DFT results

According to DFT (PBE), ZnCdPb4O6 [Cm] has an atomic volume of 22.1 Å3/atom.
According to SevenNet-0 (machine-learned potential), ordered Si0.5Sn0.5 [P3m1, #156] has an atomic volume of 27.7 Å3/atom.
According to DFT (PBE), CaMgAsI [Pmm2] has an atomic volume of 37.3 Å3/atom.
At the DFT (PBEsol) level, Si2 Ta3 Zr1 [Pmc21, #26] (biaxially strained by +1.5% in the (001) plane) shows an atomic volume of 16.9 Å3/atom.
At the DFT (r2SCAN) level, Bi4 O4 Se1 Te1 [Cmmm, #65] (+1% axial strain in the [010] direction) shows an atomic volume of 19.7 Å3/atom.
According to DFT (PBE), iron monoantimonide [P63/mmc, #194] (remark: not the ground state) has an atomic volume of 17.5 Å3/atom.
According to Tersoff (force field), silicon dioxide [Ima2, #46] (biaxially strained by -2.4% in the (001) plane) has an atomic volume of 18.2 Å3/atom. When unstrained SiO2 (P3221) is measured, the volume is 12.55 Å³/atom (diffraction).
According to revPBE, Bi1 Ge1 Mg1 P1 [R3m, #160] (P = 2 GPa) has an atomic volume of 26.2 Å3/atom.